Computed values

GGA-PBE gives K4SbTaO6 in P3 (-4.5% uniaxial strain along [0001], other dimensions held) a computed electronic band gap of 3.2 eV. SevenNet-l3i5+D3(BJ) (machine-learned potential) predicts that rhombohedral In₆WO₁₂ in R3̄ (+1% uniaxial strain along [1-100]) has a mean atomic volume of 13 Å^3/atom. When unstrained In6WO12 (R-3) is measured, the volume is 12.19 Å³/atom (diffraction).